Calculated properties

crystal & symmetry & lab value & theory & remark & result \\
\hline
Sc2GeAs(010) surface & No. 63 & - & DFT (r2SCAN) & - & workfunction 4.2 eV \\
Hf4BN3 & No. 221 & - & G0W0@r²SCAN & - & G0W0 electron lifetime at 2 eV 9.9 fs; G0W0 electron inelastic mean free path at 2 eV 7.6 nm; G0W0 electron inelastic mean free path at 5 eV 1.3 nm; quasihole lifetime at 2 eV from one-shot GW 13.1 fs; inelastic mean free path (IMFP) of 2 eV holes from G₀W₀ 6.8 nm \\
NdGeSi(105) surface & No. 74 & - & DFT (r2SCAN) & - & workfunction 3.7 eV \\
CsLuCdTe3 & Cmcm & - & DFT (r2SCAN) & - & shear modulus G 13 GPa; elastic modulus (E) 32 GPa \\
Hf3AlO & No. 63 & - & DFT (r2SCAN) & - & magnetization M 0.0 Bohr magnetons per atom \\
Nb13In3(013) surface & No. 38 & - & DFT (r2SCAN) & - & γ_surf 1.9 J/m^2 \\
wurtzite MgTe & No. 186 & - & a calculation of effective masses (r²SCAN on HSE06's structure, without spin-orbit coupling) & - & vertical energy spacing from the valence band edge to the next band below 0.02 eV \\
AlB2 & No. 191 & Young's modulus = 412 GPa & DFT (r2SCAN) & - & shear modulus G 125 GPa; elastic modulus (E) 309 GPa \\
CoAs2 & P21/c & thermal conductivity = 11.7 W/(m K) (polycrystal, 300 K, total thermal conductivity) & Boltzmann equation in r²SCAN & - & ratio of coherence conductivity κ_c to total lattice thermal conductivity κ_L at 300 K (BTE with the r2SCAN functional) 0.58 %; κ_L,max/κ_L,min (r2SCAN, 300 K) 1.44; r2SCAN phonon thermal conductivity κ_ph in the direction of poorest heat conduction at 300 K 21.59 W m-1 K-1; mean phonon Γ/ω (r2SCAN, 300 K) 0.3 %; orientation-averaged phonon thermal conductivity at 300 K from r²SCAN Boltzmann transport calculations 27.84 W m-1 K-1 \\
Ca4HgSe5 & R3m & - & DFT (r2SCAN) & - & bulk modulus B 37 GPa \\
FeCo3Al2 & No. 164 & - & DFT (r2SCAN) & - & average volume per atom 11 A^3/atom \\
Sm2MgCu2 & No. 127 & - & DFT (r2SCAN) & - & average volume per atom 22 A^3/atom \\
SbSe2 & No. 12 & - & hybrid DFT (HSE06) & - & calculated band gap 1.3 eV \\
La4IrO7 & No. 12 & - & DFT (r2SCAN) & the magnetic order is undecided & magnetization M 0.0 Bohr magnetons per atom \\
CaSeO4 & No. 88 & - & G0W0@r²SCAN & - & calculated minimum direct gap minus fundamental gap from G0W0, excluding exciton binding 0.04 eV \\
PdSeS & P212121 & - & Boltzmann equation in r²SCAN+rVV10 & - & ratio of coherence conductivity κ_c to total lattice thermal conductivity κ_L at 300 K (BTE with the r2SCAN functional) 0.59 %; ratio of maximum to minimum directional lattice thermal conductivity at 300 K from the Boltzmann transport equation with the r2SCAN functional 9.22; vdW-corrected r2SCAN phonon thermal conductivity κ_ph in the direction of poorest heat conduction at 300 K 2.13 W m-1 K-1; average frequency-normalised phonon broadening at 300 K from r2SCAN including dispersion interactions 0.7 %; orientation-averaged phonon thermal conductivity at 300 K from r²SCAN Boltzmann transport calculations 12.83 W m-1 K-1 \\